We ran GGA-PBEsol on Mg6CdS7 (#160) and found that its formation energy from the elements is -1.31 eV/atom. We ran DSH on MgSc2Se4 spinel and found that its computed minimum direct band gap is 2.563 eV. Experiment gives it a band gap of 2.3 eV (powder, optical absorption).